[r2SCAN] In₄N₃Sb in #25 (remark: without LO-TO splitting): highest optical phonon frequency at Γ = 551 cm⁻¹
[PET-OMat-S (machine-learned potential)] D019 lanthanum trialuminide: formation energy per atom = -0.45 eV atom⁻¹; vs expt.: formation enthalpy = -176 kJ/mol, or -0.456 eV/atom (powder, direct calorimetry)
[HSE06] LiRuPdIn in F-43m: compression modulus = 130 GPa
[PET-OMAD-S (machine-learned potential)] AsBaBrMg in #129, +2% equibiaxial strain in (110): lowest zone-centre optic mode frequency (negative when imaginary) = 30.18 cm⁻¹
[r2SCAN] Y2TiNbGe2 in P-4m2 (remark: doubtful): magnetic moment per atom = 0.13 μB per atom
[r2SCAN-L] beta-MnNi, uniaxial [110] strain of +1.6%: mean atomic volume = 12.4 Å³/atom; vs expt.: unstrained MnNi (Pm-3m): volume = 13.23 Å³/atom (diffraction)
[SevenNet-l3i5 (machine-learned potential)] NiSbSn in #31 (remark: doubtful: it relaxed to a cell whose proportions differ from the given one's by over 8%; without LO-TO splitting): highest optical phonon frequency at Γ = 222 cm⁻¹
[SevenNet-l3i5 (machine-learned potential)] CsF₄PdRb in #47 (remark: without LO-TO splitting): highest optical phonon frequency at Γ = 510 cm⁻¹
[PBEsol] AlC₂Nb₄Ru in #187: calculated band-gap energy = 0.00 eV
[PBEsol] Al₂C₂HfSc₃ in #156: DOS within ~0.2 eV of EF = 0.628 states/eV per atom, GH = 66.77 GPa, Young's modulus (Voigt–Reuss–Hill average) = 164.6 GPa, C11 = 206.3 GPa, C12 = 65.92 GPa, C13 = 45.12 GPa
[PBEsol+DMFT] VNi2 in I4/mmm: calculated band-gap energy = 0.00 eV
[PBEsol] Al₃AsInP₃ in #25, +1.5% equibiaxial strain in (001): lowest zone-centre optic mode frequency (negative when imaginary) = 71.51 cm⁻¹, mean clamped-ion dielectric constant = 9.290, direction-averaged n(0) = 3.048
[OFR2] F₆LiPt in #148 (remark: doubtful: it includes the strain energy of another functional's geometry): formation energy per atom = -1.56 eV atom⁻¹
[HISS+SOC] Ag₂AlSe₆Sr₂Y in #8: calculated direct band gap = 1.800 eV
[HSE06] InPt₂Zn in #25: DOS within ~0.2 eV of EF = 0.237 states/eV per atom, average band velocity magnitude at EF = 12.29 10⁵ m/s, GH = 31.78 GPa, Young's modulus (Voigt–Reuss–Hill average) = 89.63 GPa, Poisson's ratio νH in the Hill approximation = 0.410, speed of sound (longitudinal, polycrystalline) = 3.767 km s⁻¹
[r2SCAN] Be₂Se₃TeZn₂ in #5: directional harmonic mean hole mass ⟨1/mh*⟩⁻¹ = 0.327 mₑ, ω_max(Γ) of the simulation cell = 496.2 cm⁻¹, alloy formation enthalpy from the I-42d parent compounds BeZnTe₂ and BeZnSe₂ = 20.06 meV/atom
[rev-vdW-DF2] 2H-tungsten disulphide, uniaxial [11-20] strain of +1.5% (remark: without LO-TO splitting): highest optical phonon frequency at Γ = 428 cm⁻¹; vs expt.: WS2 (P63/mmc): highest zone-centre phonon = 438 cm⁻¹ (at 300 K, by infrared reflectance, on a pressed pellet)
[TASK] lithium hexafluoroniobate (LiNbF₆) in #12 (remark: doubtful): average electron effective mass = 8.88 mₑ
[LDA] D019 titanium trialuminide: formation energy per atom = -0.35 eV atom⁻¹; vs expt.: TiAl3 (I4/mmm): formation enthalpy = -34 kcal/mol, or -0.369 eV/atom
[CAM-B3LYP] YGe2NbO8 in I-4: calculated direct band gap = 7.824 eV, GH = 92.97 GPa, Young's modulus (Voigt–Reuss–Hill average) = 244.3 GPa, C11 = 410.6 GPa, C12 = 179.7 GPa, C13 = 138.4 GPa
[r2SCAN+D3(BJ)] 4H-tin(IV) sulfide: direction-averaged lattice contribution to the thermal conductivity at 300 K = 10.93 W/m-K, κL (⊥ c, 300 K) = 15.38 W/m-K, lattice thermal conductivity κL along c at 300 K = 2.037 W/m-K, mean phonon thermal conductivity κph at 300 K, excluding phonon-isotope scattering = 11.18 W/m-K; vs expt.: SnS2 (P-3m1): thermal conductivity = 3.45 W/(m K) (nanostructure, 16 nm, in the basal plane, 295 K, microfabricated thermoelectric measurement platform)
[rev-vdW-DF2] copper(I) dicyanamide (CuC₂N₃) in #63 (remark: doubtful): directional harmonic mean hole mass ⟨1/mh*⟩⁻¹ = 1.082 mₑ
[HSE06] C₄MoTi₂V in #10 (remark: doubtful: it includes the strain energy of another functional's geometry): formation energy per atom = -0.66 eV atom⁻¹
[PBEsol] TiAg2Au in I4/mmm: compression modulus = 145 GPa